Compound, Symmetry, Case, experiment, Theory, Computed Eg (direct) [eV]
B₂GeO₆Pb, R-3, (0001)-plane biaxial strain: +3%, -, PBE, 3.453
rutile GeO2, P42/mnm, +1.6% uniaxial strain along [100], "unstrained GeO2 (rutile, P42/mnm): band gap 4.68 eV", GW (G₀W₀@PBEsol), 3.633
BiLaLu₂O₆, P-3m1, -, -, PBEsol0, 3.752
MgGeO2, P4mm, -, -, HSE06@PBE, 2.494
AlGa₂InO₆, R3, "-1.5% (0001) biaxial strain, out-of-plane dimension fixed", -, PBE0@PBE, 5.094
alpha-germanium monotelluride, R3m, (11-20)-plane biaxial strain: -0.8%, -, HSE03, 0.620
InN₃Sc₂, I4/mmm, -, -, r2SCAN, 0.964
MgO₄Zn₃, Pm, -, "MgO4Zn3 (alloy, P63mc): band gap 3.83 eV (film, optical absorption)", PBEsol, 1.221